Ga7AlS8 (space group P3m1) / vdW-DF2 / volume: 24 Å³/atom
orthorhombic Au₆Sn₂Bi₃Sb (space group Amm2, no. 38), -0.8% uniaxial strain along [001] / PET-MAD-S 1.6 (machine-learned potential) / volume: 24 Å³/atom
orthorhombic Hf₂TiCrN₄ (space group Pmm2, no. 25), +1.6% biaxial strain in the (100) plane / SevenNet-l3i5 (machine-learned potential) / volume: 11 Å³/atom
rhombohedral Pt₂AuSn₄ (space group R3̄m, no. 166) / DFT-PBEsol / volume: 22 Å³/atom
alpha-Bi₂Te₃, +0.8% uniaxial strain along [0001] / HSE06+D3 / volume: 35 Å³/atom; vs lab value: unstrained Bi2Te3 (R-3m): volume = 33.87 Å³/atom (diffraction)
monoclinic Y₂CBrCl (space group Cm, no. 8), R3m order / HSE06+D3 / volume: 23 Å³/atom
monoclinic Ag₃Pd₅ (space group C2/m, no. 12), C2/m order with 46% unlike pairs / DFT (LDA) / volume: 15 Å³/atom
tetragonal PoCl₂ (space group P4/mmm, no. 123), started as Pmmm / DFT-HSE06 / volume: 28 Å³/atom; vs lab value: PoCl2 (Pmmm): volume = 23.77 Å³/atom (diffraction)
orthorhombic Ta₇W (space group Cmmm, no. 65) / DFT-r2SCAN / volume: 18 Å³/atom
monoclinic LuTaSe₄ (space group P2/c, no. 13), at 2 GPa / PET-OMat-S (machine-learned potential) / volume: 24 Å³/atom
rhombohedral V₃Cr₄ (space group R3̄, no. 148), +0.5% uniaxial strain along [0001] / DFT-r2SCAN / volume: 12 Å³/atom
COS (space group R3m), at 3 GPa / r2SCAN+D3(BJ) / volume: 17 Å³/atom
trigonal Ga₂AlN₂Sb (space group P3m1, no. 156) / DFT-r2SCAN / volume: 16 Å³/atom
orthorhombic TaTi₃SiC₂ (space group Cmcm, no. 63) / r2SCAN+SOC / volume: 13 Å³/atom
orthorhombic Y₂WCo₂ (space group Immm, no. 71) / DFT-r2SCAN / volume: 19 Å³/atom
rhombohedral Cr₄Mo (space group R3̄m, no. 166) / optPBE-vdW / volume: 13 Å³/atom
MgBe3Po4 (space group P-43m) / DFT-r2SCAN / volume: 28 Å³/atom
orthorhombic Lu₂NiIrAl₄ (space group Amm2, no. 38), +1.5% biaxial strain in the (010) plane / MACE-MPA-0 (machine-learned potential) / volume: 18 Å³/atom
cubic Ti₆NiAl (space group Pm3̄, no. 200), -1% biaxial strain in the (001) plane / DFT-r2SCAN / volume: 16 Å³/atom
monoclinic W₃MoGe₂Si₆ (space group Pm, no. 6), +3% uniaxial strain along [010] / MACE-MPA-0 (machine-learned potential) / volume: 14 Å³/atom
Pd3Ag2Sb (space group Cmmm) / OFR2 / volume: 16 Å³/atom
trigonal Ru₂NiCu₅ (space group P3m1, no. 156) / DFT-r2SCAN / volume: 12 Å³/atom
monoclinic Ta₂V₄FeIr (space group Pm, no. 6) / MACE-MPA-0 (machine-learned potential) / volume: 14 Å³/atom
BaAgSb (space group P-6m2) / vdW-DF3-opt2 / volume: 31 Å³/atom; vs lab value: BaAgSb (P63/mmc): volume = 30.99 Å³/atom (diffraction)
rhombohedral BiVCl₆ (space group R3̄, no. 148), +1% uniaxial strain along [0001] / SevenNet-0 (machine-learned potential) / volume: 27 Å³/atom
cubic Sc₃TiO (space group Pm3̄m, no. 221) / DFT-r2SCAN (remark: not the ground state) / volume: 18 Å³/atom
L12 VRh₃, +0.8% biaxial strain in the (111) plane / DFT (LDA) / volume: 13 Å³/atom; vs lab value: unstrained VRh3 (Pm-3m): volume = 13.66 Å³/atom (diffraction)
Co6Fe3Al2In (space group Immm), -1.5% uniaxial strain along [100] / DFT-PBEsol / volume: 12 Å³/atom
ZrMo3S8 (space group Imm2), -1% biaxial strain in the (010) plane / r2SCAN+D3(BJ) / volume: 18 Å³/atom
monoclinic Ca₃Ag₂AsP₃ (space group Cm, no. 8) / DFT-PBEsol / volume: 21 Å³/atom
triclinic ZnCuMo₂O₈ (space group P1̄, no. 2), at 4 GPa / MACE-MPA-0 (machine-learned potential) / volume: 11 Å³/atom
PdAlCl6 (space group P-1) / DFT-PBEsol / volume: 20 Å³/atom